[optB88-vdW] nickel orthosilicate spinel, ε_biax = -0.8% in the (110) plane: largest single-site spin moment (m_max) = 1.560 Bohr magnetons; vs experiment: unstrained Ni2SiO4 (Pnma): ordered moment = 2.03 μB (for Ni, 2 K, neutron powder diffraction)
[DFT (PBEsol)] AgNiTe2 [R-3m]: K_0 = 83 GPa
[hybrid DFT (HSE06)] Cd3STe2 [P63mc]: theoretical bandgap = 1.0 eV
[PET-OMat-S (machine-learned potential)] HfTiPt2W2 [Imm2]: G_Hill = 84.26 GPa, Hill Young's modulus E_H = 222.6 GPa, Hill-averaged Poisson ratio = 0.321, longitudinal sound speed in the polycrystalline material = 4.514 km/s, S-wave velocity of the polycrystalline material = 2.319 km/s, Debye characteristic temperature from elastic data = 298.5 K
[hybrid DFT (HSE06)] ScInS2 [P63/mmc], ε_biax = -4.5% in the (0001) plane: theoretical bandgap = 0.9 eV
[DFT (r2SCAN)] VPb2I6 [C2/m] (remark: doubtful: it includes the strain energy of another functional's geometry): ΔH_f = -0.9 eV per atom
[AM05] Hg5S4Se [I4/mmm]: volume = 21 Å^3/atom
[WC] Pd3In [Pm-3m], +0.8% uniaxial deformation along [110]: lowest optical phonon frequency at Γ (imaginary shown as negative) = 117.2 cm⁻¹
[DFT (PBEsol)] gallium antimonide: K_0 = 51 GPa; vs experiment: bulk modulus = 57 GPa (zincblende)
[GFN1-xTB (tight binding)] Si4GeSn3 [Pmm2], 1 GPa: lowest optical phonon frequency at Γ (imaginary shown as negative) = 29.17 cm⁻¹
[MACE-MPA-0 (machine-learned potential)] Na2KPO4 [I-42m]: lowest optical phonon frequency at Γ (imaginary shown as negative) = 95.31 cm⁻¹
[DFT (r2SCAN)] CaAuAl4Ge2 [R-3m]: lattice constant a = 4.188 Å, unit cell dimension c = 32.04 Å, ρ = 5.019 g/cm3, average nearest-neighbour interatomic distance = 2.629 Å
[DFT-LDA] Sr3CaS4 [Cmmm]: ΔH_f = -2.5 eV per atom
[r2SCAN+rVV10] Sc2MnFeAu8 [I4/mmm]: volume = 17 Å^3/atom
[r2SCAN+rVV10+SOC] Mo5GeSi4 [P4/mmm] (remark: doubtful): electronic density of states near the Fermi level (within about 0.2 eV) = 1.013 states/eV per atom
[DFT (r2SCAN)] Hf3InN [Cmcm]: volume = 18 Å^3/atom
[DFT (PBEsol)] IrAlS [Pmn21]: ΔH_f = -0.6 eV per atom
[DFT (PBEsol)] CaPd3Ge [P4mm]: K_0 = 111 GPa
[DFT (r2SCAN)] NbNiSn [F-43m]: ΔH_f = -0.2 eV per atom
[PET-OMAD-S (machine-learned potential)] CsIrS2 [R3m]: ΔH_f = -0.7 eV per atom
[hybrid DFT (HSE06)] MgSn4Se5 [C2/m]: theoretical bandgap = 0.3 eV
[DFT (PBEsol)] barium tritelluride [C2/m]: volume = 36 Å^3/atom
[DFT-LDA] ScNi [Pm-3m]: ΔH_f = -0.5 eV per atom; vs experiment: formation enthalpy = -89.4 kJ/mol (powder, direct synthesis calorimetry)
[DFT (r2SCAN)] SnGe5Si2 [Cmm2] (remark: without LO-TO splitting): highest Γ-point phonon frequency = 387 cm⁻¹
[DFT (r2SCAN)] In3SbSe2 [I4/mmm], +0.8% uniaxial deformation along [110] (remark: without LO-TO splitting): highest Γ-point phonon frequency = 154 cm⁻¹
[DFT (r2SCAN)] zinc-blende beryllium sulfide [F-43m], ε_biax = -3% in the (001) plane: lowest optical phonon frequency at Γ (imaginary shown as negative) = 582.5 cm⁻¹
[HISS+SOC] AlB3AsSb3 [Pmm2]: volume = 19 Å^3/atom
[DFT (r2SCAN)] Hg2Zn3S4Se [Imm2]: ρ = 5.919 g/cm3, average nearest-neighbour interatomic distance = 2.402 Å, lattice constant a = 3.958 Å, unit-cell edge length b = 3.979 Å, unit cell dimension c = 28.66 Å, average Hg-site bond length (4 nearest neighbors) = 2.575 Å
[PBEsol+SOC] TbCuP2 [I-4m2]: net spin moment = 1.4 μB/atom
[vdW-DF-C09] Cu2InAlO4 [P2/m]: electron effective mass m* = 0.52 m_e
[HISS] Pd5AgSe [P4/mmm]: volume = 16 Å^3/atom
[PET-OMat-S (machine-learned potential)] Zn4InGaO7 [P63/mmc], +1% uniaxial deformation along [1-100]: E_strained − E_unstrained = 0.527 meV/atom, uniaxial stress (+ tensile, − compressive) = 1.381 GPa